MS2 run on CuHgAlSe3 (Cm) finished: E_f = -0.47 eV atom⁻¹
HISS run on PtPd2Zn6 (C2/m) finished: N(E) within ~0.2 eV of E_F = 0.189 states/eV per atom
MS-B86bl run on Ti6RuTeSe (P-62m) finished: N(E) within ~0.4 eV of E_F = 0.836 states/eV per atom
CHGNet 0.3.0 (machine-learned potential) run on Co4Ni5Pt (Amm2), +1.8% shear strain between [100] and [001] finished: E_strain = 0.868 meV atom⁻¹, shear component of the stress tensor = 1.392 GPa
DFT-LDA run on CuAuAgIn (I-4m2), at 6 GPa finished: N(E) within ~0.4 eV of E_F = 0.241 states/eV per atom
r²SCAN run on Zr2Re2STe7 (P3m1) finished: N(E) within ~0.4 eV of E_F = 0.535 states/eV per atom
MGGAC run on LaCu2AsP (Cmcm) finished: calculated E_g = 0.00 eV
GGA-PBEsol run on NpOSe (P4/nmm), +1.6% uniaxial strain along [100] finished: atomic volume = 16.8 Å³ per atom [observed: unstrained NpOSe (P4/nmm): volume = 17.31 Å³/atom (100 K, diffraction)]
HSEsol run on Ca2TiSe4 (Cmmm) finished: strong-absorption onset (α = 10 μm⁻¹) = 1.849 eV, R(589 nm) = 28.12 %, real refractive index (589 nm) = 3.095, 589 nm extinction coefficient = 0.674, real refractive index (193 nm) = 2.211, 193 nm extinction coefficient = 1.411
GGA-PBEsol run on Ba2SrCdTe4 (P2/m) finished: harmonic mean of the directional hole effective masses = 0.295 m0, G_H = 15.38 GPa, isotropic Young's modulus in the Voigt–Reuss–Hill (VRH) scheme = 40.40 GPa, Poisson's ratio ν_H in the Hill approximation = 0.314, longitudinal sound speed in the polycrystalline material = 3.185 km s⁻¹
HSE run on Ga2BPAs2 (Imm2), +3% biaxial strain in the (001) plane, other dimensions held finished: average electron effective mass = 0.29 m0
GAM run on LaCo2P (Cmmm), spins ferromagnetic finished: magnetic moment per atom = 0.35 μ_B/atom
r²SCAN run on Sc2CoPb (P4/mmm) (remark: doubtful: it relaxed to a cell whose proportions differ from the given one's by over 8%) finished: atomic volume = 20.0 Å³ per atom
BEEF-vdW run on cobalt metastannate (CoSnO3) (R-3), -2% uniaxial strain along [0001] finished: magnetic moment per atom = 0.60 μ_B/atom
HSE run on Cu4Cd2SnSiS2Se6 (Cm), +2% uniaxial strain along [001] finished: calculated smallest direct gap = 1.183 eV, E_strain = 1.841 meV atom⁻¹, uniaxial stress (tension positive) = 1.346 GPa
SevenNet-0 (machine-learned potential) run on Y4IrSe3 (Cmmm) finished: E_f = -1.59 eV atom⁻¹
rev-vdW-DF2 run on WMo3Se8 (P-6m2), -2% biaxial strain in the (0001) plane finished: atomic volume = 19.9 Å³ per atom
MACE-MPA-0 (machine-learned potential) run on FeIr4In3 (P4/mmm), on the lattice of FeIr4Al3 finished: bulk modulus K = 450 GPa
DFT-LDA run on C12H8Br2AgN4 (P-1), on the lattice of C12H8Br2CuN4 (remark: doubtful: a missing or small moment may come from starting with too little spin, or none) finished: calculated E_g = 0.00 eV
r²SCAN run on Mg2PbCl6 (P-31m), +3% biaxial strain in the (0001) plane finished: E_strain = 8.289 meV atom⁻¹, ⟨σ_∥⟩ (tension positive) = 1.824 GPa
MS1 run on RuAuP (F-43m) finished: E_f = 0.07 eV atom⁻¹
HSE run on Ge2Bi2S2Te3 (R3m), +1.6% biaxial strain in the (0001) plane finished: calculated smallest direct gap = 0.930 eV
r2SCAN+D3(BJ) run on VSn3Se8 (P-3m1) finished: N(E) within ~0.4 eV of E_F = 0.529 states/eV per atom, spin polarization ratio near the Fermi energy = 39.76 %, largest local spin magnetic moment μ_spin = 1.531 μ_B
SevenNet-0 (machine-learned potential) run on Cs2RbAgF6 (Fm-3m) (remark: doubtful: the cell is unstable against strain in DFT) finished: G_H = 7.25 GPa, isotropic Young's modulus in the Voigt–Reuss–Hill (VRH) scheme = 19.94 GPa, C11 = 47.74 GPa, C12 = 15.94 GPa, C44 = 4.02 GPa, Poisson's ratio ν_H in the Hill approximation = 0.375